We ran r²SCAN on ThAl (space group Cmcm) (uniaxial [100] strain of +3.6%) and found that its longest center-to-vertex distance in the Th coordination polyhedron is 3.362 angstrom and its mean ε_trans is -1.014 %.
When NbWTe₄ (space group P6̄m2) (biaxial ε_∥ = +2%, (0001) plane) is calculated with rev-vdW-DF2, the (0001) out-of-plane strain is -1.240 %.
We ran GGA-PBE on ThCr2Si2-type BaNi₂As₂ (uniaxial [001] strain of -2%) and found that its mean ε_trans is 0.665 %.
When LaBi3 (space group Pm-3m) is calculated with MACE-MPA-0 (machine-learned potential) (remark: without LO-TO splitting), the maximum zone-center phonon frequency (no LO-TO splitting) is 86 cm^-1.
We ran GGA-PBEsol on HfZrSe₄ (space group P4̄m2) (under an applied pressure of 1 GPa) (remark: without LO-TO splitting) and found that its maximum zone-center phonon frequency (no LO-TO splitting) is 234 cm^-1.
When Sr₂OBr₂ (space group Cmmm) (lattice parameters set to Ba₂OBr₂ values) is calculated with GGA-PBE, the calculated minimum direct band gap is 3.081 eV.
We ran r²SCAN on ZrHfSi₂ (space group Pmmm) and found that its volume is 17.9 Å^3/atom.
When TaSbO₅ (space group Pm) (uniaxial [010] strain of +1.2%) is calculated with GLLB-SC, the calculated band gap is 2.78 eV.
We ran PET-OMat-S (machine-learned potential) on Pd₄Au₃Ag₂In₃ (space group P3̄m1) (under an applied pressure of 12 GPa) and found that its volume is 16.3 Å^3/atom.
When TaRuNiAl (space group P4mm) is calculated with PET-OMat-S (machine-learned potential), the volume is 14.2 Å^3/atom.
We ran r²SCAN on In₂AlP₂As (space group P3m1) (biaxial ε_∥ = -1.5%, (0001) plane) and found that its harmonic mean of the directional hole effective masses is 0.207 m_0.
When CoCd3O4 (space group Pm) is calculated with r²SCAN, the maximum local spin moment is 2.423 Bohr magnetons.
We ran PET-OMAD-S (machine-learned potential) on GeSiS₂Se₂ (space group P1) (58% unlike-species pairs, P1 ordering) and found that its bulk elastic modulus is 21 GPa.
Measurements on SnO2 (P42/mnm) find a highest zone-centre phonon of 779.2 cm⁻¹ (rutile, powder, Raman). We ran DFT-LDA on rutile SnO2 (space group P42/mnm) (remark: without LO-TO splitting) and found that its maximum zone-center phonon frequency (no LO-TO splitting) is 745 cm^-1.
When Mo2S3Se (space group P3m1) is calculated with GFN1-xTB (tight binding) (remark: doubtful: it relaxed to a cell whose proportions differ from the given one's by over 8%; without LO-TO splitting), the maximum zone-center phonon frequency (no LO-TO splitting) is 398 cm^-1.
We ran r2SCAN+D4 on In₃Ga₅Se₆S₂ (space group P3m1) (biaxial ε_∥ = +2%, (0001) plane) and found that its calculated band gap is 0.82 eV.
When Al₃NAs₂ (space group I4̄m2) is calculated with GGA-PBE, the elastic stiffness constant C33 is 109.7 GPa, the elastic stiffness constant C44 is 56.58 GPa, the ν_VRH is 0.272, the empirically estimated Vickers hardness is 7.231 GPa, the longitudinal wave speed c_L in a polycrystal is 6.408 km s⁻¹ and the speed of sound (shear waves, polycrystal) is 3.584 km s⁻¹.
When InAlN2 (space group R-3m) is calculated with GGA-PBEsol, the volume is 10.6 Å^3/atom.
We ran DFT-LDA on ZrCl4 (space group P2/c) (remark: doubtful) and found that its harmonic mean of the directional hole effective masses is 1.756 m_0.
We ran GFN1-xTB (tight binding) on Ga₄PAs₂Sb (space group Pmm2) (remark: without LO-TO splitting) and found that its maximum zone-center phonon frequency (no LO-TO splitting) is 301 cm^-1.
We ran GGA-PBE on Ti₄H₅ (space group P4̄2m) and found that its volume is 9.1 Å^3/atom.
When CoCdB2 (space group Amm2) is calculated with GGA-PBE, the formation energy from the elements is 0.29 eV per atom.
We ran optB88-vdW on Ga₂PSb (space group P4̄m2) (lattice parameters set to Ga₂AsSb values) and found that its bulk elastic modulus is 41 GPa.
When Fe₅Co₂Pd₂Ni (space group Amm2) (uniaxial [100] strain of +2%) is calculated with EAM (force field) (remark: doubtful: it relaxed to a cell whose proportions differ from the given one's by over 8%), the volume is 12.1 Å^3/atom.